r²SCAN run on monoclinic magnesium manganese nitride (Mg3Mn2N4) (C2/c) finished: maximum magnetic moment on an individual atom = 2.69 μB, saturation magnetization = 0.00 T, energy advantage of parallel spin alignment over the best alternative arrangement = -333 meV per magnetic atom
r²SCAN run on γ′-trinickel aluminide (Pm-3m) finished: maximum magnetic moment on an individual atom = 0.36 μB, saturation magnetization = 0.24 T, abs((N_↑ − N_↓)/(N_↑ + N_↓)) at E_F = 60 %, energy advantage of parallel spin alignment over the best alternative arrangement = 27 meV per magnetic atom; vs measured: ordered moment 0.075 μB (cubic Cu3Au type (L1_2), for Ni, magnetisation), net moment 0.0563 μB/atom (at a low temperature)
r2SCAN+U run on monoclinic zinc cobalt manganese oxide (ZnCo2MnO4) (Pm) finished: maximum magnetic moment on an individual atom = 3.98 μB, saturation magnetization = 0.12 T, energy advantage of parallel spin alignment over the best alternative arrangement = -84 meV per magnetic atom
r2SCAN+U run on tephroite (manganese orthosilicate) finished: maximum magnetic moment on an individual atom = 4.26 μB, saturation magnetization = 0.00 T, energy advantage of parallel spin alignment over the best alternative arrangement = -22.9 meV per magnetic atom; vs measured: ordered moment 2.56 μB (tephroite, single crystal, for Mn, 20 K, M1 site, antiferromagnetic component, in applied magnetic field, polarized neutron diffraction)
r2SCAN+rVV10 run on trigonal cobalt aluminum selenide (CoAl2Se4) (P-3m1) finished: maximum magnetic moment on an individual atom = 2.42 μB
r²SCAN run on rhombohedral titanium vanadium nitride (Ti4V3N8) (R-3m) finished: maximum magnetic moment on an individual atom = 1.11 μB, saturation magnetization = 0.00 T, abs((N_↑ − N_↓)/(N_↑ + N_↓)) at E_F = 0.00 %, energy advantage of parallel spin alignment over the best alternative arrangement = -70 meV per magnetic atom
r²SCAN run on tetragonal lanthanum iron zinc silicide (La4Fe3ZnSi4) (P-42m) (remark: the magnetic order is undecided) finished: maximum magnetic moment on an individual atom = 2.59 μB, saturation magnetization = 0.07 T, abs((N_↑ − N_↓)/(N_↑ + N_↓)) at E_F = 17 %, energy advantage of parallel spin alignment over the best alternative arrangement = -73.6 meV per magnetic atom
r²SCAN run on V4Mn2C5 (R-3m) finished: maximum magnetic moment on an individual atom = 2.16 μB, saturation magnetization = 0.00 T, abs((N_↑ − N_↓)/(N_↑ + N_↓)) at E_F = 0.00 %, energy advantage of parallel spin alignment over the best alternative arrangement = -16.1 meV per magnetic atom